First-principles data

K4ZnBi2 (#166); HSE06+D3; average volume per atom 41.5 Å3/atom [experimental value: K4ZnBi2 (C2221): volume 40.82 Å³/atom (293 K, diffraction)]
ZrTiO4 (zirconium titanate) (#7), (001) surface plane; r2SCAN+rVV10; specific surface energy 1.44 J m-2
Ho3Tm (#187); r2SCAN meta-GGA; average volume per atom 31.1 Å3/atom
Lu3Au3Sb4 (#220), temperature: 600, bands: hse06, carriers: holes, doping: 19; AMSET without the carriers' screening of phonons (r2SCAN's bands fitted to HSE06's, with spin-orbit coupling); relative contribution of polar optical phonons to hole scattering in the pure crystal at 600 K 80 %; Fröhlich scattering rate for holes in the pristine material at 600 K 50.4 per ps; thermoelectric power from AMSET for 10¹⁹ holes/cm³ at 600 K 528 μV/K